Computed values

| formula | symmetry | case | theory | result | expt. |
|---|---|---|---|---|---|
| tetragonal InKTe2 | I4/mcm, No. 140 | - | GGA-PBE | mean atomic volume 36 Å³/atom | volume 33.78 Å³/atom (296 K, diffraction) |
| hexagonal Ba2H3NO6 | P-62m, No. 189 | +2% strain applied along the [0001] axis | HSE06@PBE | computed energy band gap 4.5 eV | - |